Calculated properties

According to HSE06, X2-O₅SiY₂ in C2/c has a computed band gap of 6.48 eV. Measurements on O5SiY2 (C2/c) find an optical gap of 6.69 eV (8 K).